Calculated properties

Formula  Space group  Method  Remark  Volume [Å³/atom]  expt.
GeHfTi  P-62m  DFT-r2SCAN  -  17.7  -
CuInY  P-62m  DFT-PBEsol  -  20.3  -
Bi₂FeSc₃Ti₃  P-62m  DFT (LDA)  doubtful  19.4  -
Al₂Mg₂Se₅  P-3m1  PET-OMAD-S+D3(BJ) (machine-learned potential)  -  22.0  -
EuIr2  Fd-3m  DFT-PBEsol  -  17.9  -
Sc2Pd3Sn2  R3m  PET-OMat-S (machine-learned potential)  -  19.7  -
B₃Co₆Ge₂Hf₃Si  Fmm2  PET-OMat-S (machine-learned potential)  -  12.1  -
BiCoLa₄Sb  Amm2  vdW-DF-cx  -  29.2  -
ordered InSbSe₀.₂₅S₀.₇₅  Cm  r²SCAN+D3(BJ)  -  31.4  -
CoPSc₂  Amm2  DFT-r2SCAN  -  16.4  -
ordered Zr₀.₅Ti₁.₅WSi₂  Amm2  DFT-r2SCAN  -  15.3  -
CoGeSn  F-43m  DFT-r2SCAN  -  17.0  -
ScPd8  C2/m  PET-MAD-S 1.6 (machine-learned potential)  -  15.3  -
Hf₂Ta₃  C2/m  DFT-r2SCAN  -  19.6  -
Au₃CsSe₂  C2/m  PET-MAD-S 1.6 (machine-learned potential)  -  30.5  Au3CsSe2 (P-3m1): volume 29.64 Å³/atom (diffraction)
IrNiSi  P4/nmm  DFT-PBEsol  -  12.2  -
NbCr6Sn5Ge  P-6m2  DFT-PBEsol  -  15.9  -
Ge₂In₃RuY₃  P-62m  DFT-r2SCAN  -  22.1  -
NaO4I  C2/c  MACE-MPA-0 (machine-learned potential)  -  16.0  NaO4I (I41/a): volume 14.18 Å³/atom (diffraction)
Co₂Cu₆NiPt  Pm  DFT-PBEsol  -  11.5  -
Cu₂InNi  Cmcm  SevenNet-l3i5 (machine-learned potential)  -  13.7  -
K3H2F  Immm  SevenNet-l3i5 (machine-learned potential)  -  21.7  -
Au₂Nb₅Zr  P-4m2  DFT-r2SCAN  -  18.2  -
RhS₄Ti₂  C2/m  DFT-PBEsol  -  15.8  -
CaCl₆CsSb  P312  DFT-r2SCAN  -  36.9  -
Co₃Fe₄  R-3m  MEAM (force field)  -  11.6  -
Ag₃B₂GaO₁₂Zn₆  I222  MACE-MPA-0 (machine-learned potential)  -  11.6  -
Hf₅Se₈  C2/m  MACE-MPA-0 (machine-learned potential)  -  23.7  -
Al₂Ga₄PSb₅  R3  PET-OMat-S (machine-learned potential)  -  28.5  -
O₄SbSc  Cmmm  DFT-r2SCAN  -  11.9  -
FeGeSc₂Si  C2/m  SevenNet-0 (machine-learned potential)  -  16.7  -
Cd₂HgS₃  Cmc2₁  DFT-PBEsol  -  25.0  -